formula; space group; system; theory; remark; result; measured
Ga2BiAs; I-42d; (110) surface; r²SCAN+rVV10; -; surface energy 0.64 J/m²; -
Sc2GeS4; Pnma; -; HSE; -; volume 20.9 Å³ per atom; -
Ti-V-Mo compound Ti3VMo; P21/m; (10-2) facet; r²SCAN; -; work function 3.75 eV; -
BaCu3O4 (barium copper oxide); Cmmm; -; r²SCAN+U; -; volume 15.0 Å³ per atom; volume = 14.80 Å³/atom (diffraction)
Mg2VRh5B2; P4/mbm; -; r²SCAN, Reuss's bound at 300 K; -; Reuss bulk modulus at 300 K by r2SCAN 194.6 GPa; -
D88 Zr5Si3; -; -; Meep, on r²SCAN; -; "wire-grid extinction ratio at 365 nm 26.9 dB; wire-grid transmittance at 365 nm 65 %"; -
Zr4RhGa; I422; -; phonons alone in r²SCAN, at 300 K; -; "mean free path of electrons at 300 K in r2SCAN, with any correction for spin-orbit coupling 2.4 nm; phonon-limited resistivity at 300 K in r2SCAN, with any correction for spin-orbit coupling 79.11 μΩ cm"; -
Ti-Mo compound Ti3Mo13; Amm2; -; r²SCAN+rVV10; -; "density 9.31 g/cm³; energy above competing phases 29 meV/atom; cohesive energy 5.90 eV/atom; states at Fermi level 0.53 per eV per atom"; -
Cd2OS; I-42d; -; HSE06 with spin-orbit coupling where it matters, at 300 K; -; density-of-states mass of the holes in HSE06 1.26 mₑ; -
weberite strontium pyroantimonate; -; -; r²SCAN, averaged at 300 K, over all directions; -; mean hole mass 2.06 mₑ; -
LiCrBr4 (lithium chromium bromide); P2/m; -; HSE; -; theoretical band gap 2.34 eV; -
Y3GaS6; Cmc21; -; r²SCAN+rVV10; -; bulk modulus 72 GPa; -
Hf4CO; R-3m; -; r²SCAN+rVV10, from the optical spectrum; -; plasma energy of the free electrons 3.59 eV; -
Ag2FeSnTe4 (silver iron tin telluride); I-42m; -; HSE; -; theoretical band gap 0.59 eV; -
Ta-Mn compound Ta5Mn3; P4/mmm; -; revTPSS; -; "density 14.90 g/cm³; states at Fermi level 0.33 per eV per atom"; -
NiBa2TeO6; Fm-3m; -; Boltzmann equation in the hybrid HSE06; -; mean width of the phonons, as a share of their frequency, in HSE06 at 300 K 1.9 %; -
gadolinium ruthenate (Gd2Ru2O7); Fd-3m; -; r²SCAN; -; volume 12.2 Å³ per atom; -
Sc2HfS4 (scandium hafnium sulfide); Cmmm; -; r²SCAN; -; "shear modulus 55 GPa; Young's modulus 134 GPa"; -
cubic BZO; Pm-3m; (100) facet; r²SCAN; -; surface energy 1.18 J/m²; -
Ti3Mn; Fm-3m; double counting: fixed, bands: r2scan, kelvin: 600; r²SCAN+DMFT at 600 K with a fixed double counting, paramagnetic, with an assumed rate for phonons; with mostly assumed scattering; "resistivity at 600 K by DMFT 34 μΩ cm; Seebeck coefficient at 600 K by DMFT -2.4 μV/K"; -
Y4P3S; I4/mmm; -; r²SCAN+rVV10, from the optical spectrum; -; plasma energy of the free electrons 3.95 eV; -
SnSiO3; P2/c; -; HSE; -; theoretical band gap 3.39 eV; -
V-W compound VW3; Immm; spin-orbit: if heavy; the bands' velocities (r²SCAN, with PBEsol's spin-orbit correction); -; plasma energy in r2SCAN, with any correction for spin-orbit coupling 6.16 eV; -
LaNbSi; P4/nmm; -; r²SCAN; -; "width of the hyperbolic range of photon energy 0.00 eV; chroma C* 0.0; lightness L* 78; redness a* 0.00; yellowness b* 0.0; least plasma energy over polarisations 2.14 eV"; -